DFT results

intermetallic Pt4AgCuIn2 (P4/mmm)
functional: DFT (LDA)
E_f: -0.4 eV/atom

HfTiV2O8 (Cm)
functional: DFT-PBEsol
atomic volume: 12 Å3/atom

cadmium tin sulfide (Cd3SnS4) (Cmmm)
functional: PET-OMat-S (machine-learned potential)
atomic volume: 22 Å3/atom

magnesium beryllium phosphide (MgBe2P2) (P-3m1), -2.4% uniaxial strain along [11-20]
functional: CHGNet 0.3.0+D3(BJ) (machine-learned potential)
atomic volume: 14 Å3/atom

Ga2InNSb2 (P3m1)
functional: PET-OMat-S (machine-learned potential)
elastic constant C11: -117.7 GPa
elastic constant C12: 207.7 GPa
elastic constant C13: 31.50 GPa
elastic constant C33: 100.4 GPa
elastic constant C44: 14.35 GPa

vanadium tantalum oxide (VTaO4) (Cmc21)
functional: DFT-PBE
magnetic moment per atom: 0.3 μB per atom

indium gallium aluminum nitride (InGa3Al2N6) (Cm), +1.5% biaxial strain in the (010) plane
functional: PET-OMat-S (machine-learned potential)
atomic volume: 12 Å3/atom

AgInSTe (I212121), -0.75% uniaxial strain along [010]
functional: DFT-PBEsol
remark: doubtful: the gap is so narrow that the bands may be crossed or inverted
calculated VBM–CBM gap: 0.1 eV

intermetallic Sn2Al (I4/mmm)
functional: PET-OMat-S (machine-learned potential)
atomic volume: 24 Å3/atom

Ga3P2As (I-4m2)
functional: HSE06@PBE
calculated VBM–CBM gap: 2.1 eV

Rb2LiOs2O6 (R-3)
functional: DFT-PBE
unit-cell parameter a: 5.482 Å
unit cell dimension c: 19.20 Å
ρ: 6.521 g/cc
mean nearest-neighbour distance: 2.181 Å

h-BN (P63/mmc), +1.6% uniaxial strain along [11-20]
functional: rev-vdW-DF2
atomic volume: 9 Å3/atom
experiment: unstrained BN (P63/mmc): volume 9.04 Å³/atom (diffraction)